MoCrC2Se2 (P2/m) by PET-OMat-S (machine-learned potential) -> bulk modulus 133 GPa
1T-PtS₂ by rev-vdW-DF2 -> lowest optical phonon at the zone centre (negative if imaginary) 289.2 cm⁻¹
Ba₂TiVS₆ (barium titanium vanadium sulfide) (P-3m1, No. 164), biaxially strained by +1% in the (0001) plane by SevenNet-0 (machine-learned potential) -> volume 23.5 Å³/atom
GaAl₂BP₄ (Pm, No. 6), +2% (001) biaxial strain, out-of-plane dimension fixed by HSE06@PBE -> calculated band gap 1.65 eV
hcp Al (P6₃/mmc, No. 194) by r2SCAN -> bulk modulus 89 GPa; vs measured: Al (Fm-3m): bulk modulus = 75 GPa (adiabatic)
wurtzite ZnO (P6₃mc, No. 186), uniaxially strained by +2% along [1-100] by LDA -> mean electron mass 0.15 m_e; vs measured: unstrained ZnO (wurtzite, P63mc): electron mass = 0.27 m_e
TiSiO4 (Pnc2), -3% biaxial strain in the (001) plane by PBE0 -> calculated band gap 4.97 eV
Cu₂InGaO₄ (copper indium gallium oxide) (Pmma, No. 51), uniaxially strained by +1.5% along [001] by PBE -> energy relative to the unstrained cell 1.310 meV/atom, uniaxial stress, positive in tension 2.278 GPa
Sn₂GeSiO₈ (Pm, No. 6), biaxially strained by +1% in the (001) plane by PBE+D3(BJ) -> mean electron mass 0.19 m_e
nickeline (NiAs) (P6₃/mmc, No. 194), +2% (10-10) biaxial strain, out-of-plane dimension fixed by PBE -> lowest optical phonon at the zone centre (negative if imaginary) 110.9 cm⁻¹
CoZrH₃ (cobalt zirconium hydride) (Cmcm, No. 63), spin polarisation off by rev-vdW-DF2 -> calculated band gap 0.00 eV
cubic Li₂S by PBE -> lattice constant a 5.701 Å, density 1.646 g/cm³, mean distance to the nearest neighbour 2.469 Å, shortest distance from Li to its first shell of neighbours 2.469 Å, longest distance from Li to its first shell of neighbours 2.469 Å; vs measured: a = 5.71 Å (fluorite, X-ray diffraction), density = 1.66 g/cm³
nitratine (NaNO3) (R-3c), +1.2% biaxial strain in the (0001) plane by PBE+D3 -> energy relative to the unstrained cell 0.621 meV/atom, mean in-plane stress, positive in tension 0.713 GPa
InAuS (indium gold sulfide) (Pma2, No. 28) by optB88-vdW -> calculated band gap 0.00 eV
TiSi₃O₈ (Cmmm, No. 65) by PBEsol -> lowest optical phonon at the zone centre (negative if imaginary) 141.8 cm⁻¹, mean electronic relative permittivity 4.577
BaMoSb₂ (barium molybdenum antimonide) (I4/mmm, No. 139) by PBEsol -> volume 27.9 Å³/atom
CdCu3O4 (Pm), +1.2% biaxial strain in the (001) plane by r2SCAN (remark: doubtful: it includes the strain energy of another functional's geometry) -> energy relative to the unstrained cell 0.328 meV/atom
Zr10V3Si (P63/mmc) by PBE -> volume 20.7 Å³/atom
TiFe intermetallic (Pm-3m, No. 221) by PBE -> density 6.709 g/cm³, mean distance to the nearest neighbour 2.555 Å, lattice constant a 2.950 Å, mean distance from the Fe site to its 8 nearest neighbours 2.555 Å; vs measured: density = 6.5 g/cm³ (CsCl type), a = 2.976 Å
MoSSe (P-6m2) by HSE06@PBE (remark: doubtful: the step to a band edge, which was taken from another method's bands, may not hold here) -> calculated band gap 0.65 eV; vs measured: MoSSe (P3m1): optical gap = 1.78 eV (film, 1 layer, 0 K, photoluminescence of the neutral exciton)
Pt₂Ni₃Cu₅ intermetallic (C2/m, No. 12), uniaxially strained by -1.5% along [100] by EAM (force field) -> energy relative to the unstrained cell 1.611 meV/atom, uniaxial stress, positive in tension -2.966 GPa
HfGe2 (Fddd) by PBEsol -> density 10.37 g/cm³, mean distance to the nearest neighbour 2.704 Å, lattice constant a 5.187 Å, lattice constant b 8.815 Å, lattice constant c 9.068 Å, mean distance from the Hf site to its 10 nearest neighbours 2.869 Å
TiS2 (P-3m1) by LDA -> lowest optical phonon at the zone centre (negative if imaginary) 197.3 cm⁻¹
MnIrGa2 (P4/mmm) by MS2 -> density of states within about 0.2 eV of the Fermi level 0.359 states/eV per atom, mean Fermi velocity 5.989 10⁵ m/s, spin polarisation near the Fermi level -16.31 %, largest spin moment on one atom 2.524 μB
rhombohedral BiAlO₃ (R3c, No. 161) by HSE06 -> calculated band gap 4.09 eV
HfZr₄O₁₀ (hafnium zirconium oxide) (R-3m, No. 166) by r²SCAN+D3(BJ)-ATM (remark: doubtful: it includes the strain energy of another functional's geometry) -> energy of formation -3.74 eV/atom
InAl₃P₂As₂ (Pmm2, No. 25), +3% (010) biaxial strain, out-of-plane dimension fixed by GFN1-xTB (tight binding) -> energy relative to the unstrained cell 18.05 meV/atom, mean in-plane stress, positive in tension 4.014 GPa
CsGeI₂Br (Pmmm, No. 47) by PBE (remark: without LO-TO splitting) -> top optical phonon 128 cm-1
BiRhO2S (P4mm) by AM05 -> density of states within about 0.2 eV of the Fermi level 0.511 states/eV per atom
NaCl-type CaTe by LDA -> volume 30.1 Å³/atom; vs measured: volume = 31.93 Å³/atom (diffraction)
SrTaNb₂C₆ (strontium tantalum niobium carbide) (Cm, No. 8), biaxially strained by -3.6% in the (010) plane by PBE -> longest distance from Sr to its first shell of neighbours 2.779 Å, strain normal to the (010) plane 3.842 %
Ge₂BiSb₃Te₈ (Pm, No. 6), biaxially strained by -0.8% in the (001) plane by rev-vdW-DF2 -> energy relative to the unstrained cell 1.001 meV/atom, mean in-plane stress, positive in tension -0.576 GPa